Within r²SCAN, rhombohedral silver thioaluminate (R3̄m, no. 166) (-2.4% [11̄00] uniaxial strain) is found to have a calculated smallest direct gap of 2.420 eV. In the lab, unstrained AgAlS2 (I-42d) shows a band gap of 3.13 eV (single crystal, room-temperature gap).